DFT results

* β-magnesium molybdate [C2/m, No. 12]: vdW-DF2 atomic volume 14.2 Å^3/atom; vs expt.: volume 13.23 Å³/atom (293 K, diffraction)
* 1T-titanium ditelluride [P$\bar{3}$m1, No. 164]: optB88-vdW formation energy from the elements -0.72 eV per atom; vs expt.: formation enthalpy -50.9 kcal/mol
* Ti2GaN [P63/mmc]: LAK isotropic shear modulus 122 GPa, polycrystalline elastic modulus E 294 GPa, polycrystalline Poisson's ratio ν 0.204, elastic stiffness c11 323 GPa, elastic stiffness c12 70.0 GPa, elastic stiffness c13 101 GPa
* gadolinium calcium oxyborate (Ca$_4$GdO(BO$_3$)$_3$) [Cm, No. 8]: PBE+D3 compression modulus 103 GPa
* pyrite-type NiSe2 [Pa-3]: vdW-DF3-opt2 magnetic moment 0.00 μB per atom
* thulium phosphate (TmPO$_4$) [I4$_1$/amd, No. 141]: HSE06 (remark: the highest polar mode's) frequency of the q = 0 transverse optical mode 1081 cm-1
* euclase (BeAlSiO$_5$H): revPBE cell parameter a 4.713 angstrom, cell parameter along the b axis 14.597 angstrom, cell parameter along the c axis 4.857 angstrom, lattice angle β 100.46 degrees; vs expt.: c = 4.633 Å (euclase, monoclinic, single crystal, 300 K, P21/a setting, single-crystal XRD, on the paper's own axes)
* GdPd [Cmcm]: HSE06 cell parameter a 3.783 angstrom, cell parameter along the b axis 10.524 angstrom, cell parameter along the c axis 4.650 angstrom; vs expt.: a = 3.736, b = 10.55, c = 4.548 Å (diffraction, on the paper's own axes)
* Bi$_3$CsSe$_5$ [Pnma, No. 62]: PBEsol formation energy from the elements -0.58 eV per atom
* rock-salt BaS [Fm-3m]: r²SCAN ε(0) 13.1; vs expt.: static permittivity 11.3
* α-ThC2 [C2/c]: OFR2 atomic volume 15.3 Å^3/atom; vs expt.: volume 14.69 Å³/atom (diffraction)
* Cu$_3$Ba$_2$NaS$_5$ [C2/m, No. 12]: SCAN theoretical band-gap energy 0.57 eV